HSE06 run on tetragonal SrAcInO4 (space group I4mm) finished: theoretical energy band gap = 4.06 eV
PBEsol run on trigonal ZnCd2SSe2 (space group P3m1) finished: enthalpy of formation = -0.47 eV atom⁻¹
r²SCAN+rVV10 run on trigonal Hf3Zr2SSe9 (space group P3m1) finished: reciprocal of the direction-averaged inverse hole effective mass = 0.289 m0
HSE06 run on GaS (space group Pnnm) finished: theoretical minimum direct energy gap = 3.203 eV [measured: GaS (P63/mmc): smallest direct gap 2.79 eV (powder, diffuse reflectance)]
SevenNet-l3i5 (machine-learned potential) run on Cu3PSe4 (space group P-43m), +1% biaxial strain in the (001) plane, other dimensions held (remark: without LO-TO splitting) finished: ω_max(Γ) = 265 cm⁻¹
SG4 run on tetragonal ScZr2HgN (space group P4/mmm) (remark: without LO-TO splitting) finished: ω_max(Γ) = 558 cm⁻¹
AM05 run on monoclinic ZnN2 (space group C2/m), lattice fixed to that of HgN2 (remark: doubtful: so small a gap may close between the k-points) finished: theoretical energy band gap = 0.03 eV
OFR2 run on tetragonal Ta2Si (space group I4/mcm), uniaxial strain ε = +2.4% along [100] finished: average volume per atom = 16.0 Å³/atom
MS2 run on Mg4TeS3 (space group P-43m) (remark: doubtful: it includes the strain energy of another functional's geometry) finished: enthalpy of formation = -1.38 eV atom⁻¹
PBEsol run on orthorhombic SrCaCdAsSb (space group Cmc2_1), uniaxial strain ε = +1% along [100] finished: theoretical energy band gap = 0.58 eV
PBEsol run on monoclinic La3SbBiAs (space group C2/c), at 0.5 gigapascals (remark: without LO-TO splitting) finished: ω_max(Γ) = 150 cm⁻¹
r²SCAN+SOC run on trigonal Ti3W3Al2C4 (space group P-3m1) finished: density of states within about 0.4 eV of the Fermi energy = 0.413 states/eV per atom
PBEsol run on BaMg3O4 (space group Pm-3m) finished: B0 = 111 GPa
r²SCAN run on AgCuCdSnSe4 (space group I-4) finished: a-axis lattice constant = 5.862 Å, unit-cell edge length c = 12.21 Å, density ρ = 5.688 g/cm³, average nearest-neighbor distance = 2.504 Å, mean nearest-neighbour (NN) distance of selenium for a coordination number of 4 = 2.576 Å
optB86b-vdW run on orthorhombic ZnTiO3 (space group Cmc2_1), uniaxial strain ε = +1.5% along [010] finished: ΔE vs. the undeformed cell = 1.052 meV/atom, axial stress under uniaxial loading (tensile positive) = 2.332 GPa
MACE-MPA-0 (machine-learned potential) run on orthorhombic BaSrIr4Ge4 (space group Cmmm) finished: B0 = 77 GPa
PBEsol run on rhombohedral Ag2SnCl6 (space group R-3) (remark: doubtful: two programs disagree under PBEsol) finished: average volume per atom = 26.2 Å³/atom
r²SCAN run on triclinic Mo3WSe12 (space group P-1) finished: density ρ = 6.449 g/cm³, average nearest-neighbor distance = 2.483 Å, a-axis lattice constant = 6.324 Å, unit-cell parameter b = 6.409 Å, unit-cell edge length c = 9.039 Å, Se-site bond distance averaged over the first neighbor shell = 2.493 Å
PET-MAD-S 1.6 (machine-learned potential) run on tetragonal Cs4CuAg3Po4 (space group I-42m) finished: enthalpy of formation = -0.59 eV atom⁻¹
r²SCAN-L run on rhombohedral CrB2 (space group R-3m) finished: theoretical energy band gap = 0.00 eV [measured: CrB2 (P6/mmm): band gap 0 eV (a metal, no gap)]
r²SCAN run on rhombohedral MgCd3HgS5 (space group R3m) finished: enthalpy of formation = -0.87 eV atom⁻¹
r²SCAN run on orthorhombic HfB (space group Cmcm) finished: electron-phonon coupling parameter = 0.363, electron mean free path at 300 K = 6.929 nm
r²SCAN run on tetragonal AgZnVO4 (space group I-4) finished: effective mass of electrons = 1.49 m0
PBEsol run on FeAu2Rh (space group I-4m2), at 4 GPa finished: average volume per atom = 14.6 Å³/atom
PBEsol run on monoclinic Ga2AlP2As (space group Cm) finished: average volume per atom = 21.0 Å³/atom
LDA run on LiSiNO (space group Pmmn) finished: average electronic part of the relative permittivity = 4.058, long-wavelength refractive index n∞ averaged over polarisation directions = 2.014
SevenNet-l3i5 (machine-learned potential) run on Sc2PdCu2 (space group I4/mmm) (remark: without LO-TO splitting) finished: ω_max(Γ) = 249 cm⁻¹
r²SCAN+D3(BJ)-ATM run on KAsF4 (space group C2), +1.5% biaxial strain in the (001) plane (remark: without LO-TO splitting) finished: ω_max(Γ) = 618 cm⁻¹
PET-MAD-S 1.6 (machine-learned potential) run on tetragonal PtAg2Zn3 (space group P4/mmm) finished: C44 = 51.71 GPa, Poisson's ratio (Hill) = 0.343, isotropic aggregate VP = 3.674 km/s, transverse acoustic velocity vT in polycrystalline form = 1.798 km/s, elastic Debye temperature θD = 242.9 K
MACE-MPA-0 (machine-learned potential) run on orthorhombic In3AlAs4 (space group Amm2) finished: average volume per atom = 28.0 Å³/atom
r²SCAN+SOC run on Y4HfZrN6 (space group C2/m), -3.6% biaxial strain in the (001) plane, other dimensions held finished: density of states within about 0.4 eV of the Fermi energy = 0.174 states/eV per atom, ΔE vs. the undeformed cell = 58.89 meV/atom, mean in-plane stress σ∥ (positive = tensile) = -20.97 GPa
PBEsol run on tetragonal B5N4P (space group I-4) (remark: without LO-TO splitting) finished: ω_max(Γ) = 1052 cm⁻¹